Suzuki-type Li6VCl8: theory against experiment

Volume. Experiment gives 18.18 Å³/atom (diffraction). Calculations give 18.36 Å³/atom with PBE, 18 Å³/atom with r²SCAN+U, 17.74 Å³/atom with r2SCAN, 18.32 Å³/atom with PET-OMat-S (machine-learned potential) and 16.3 Å³/atom with LDA.

Density. In the lab it is 2.28 g/cm³ (powder). Calculations give 2.27 g/cm³ with PBE, 2.32 g/cm³ with r2SCAN and 2.31 g/cm³ with r²SCAN+U.

Lattice constant a. Experiment gives 10.294 Å (powder, X-ray diffraction). Calculations give 10.21 Å with r2SCAN.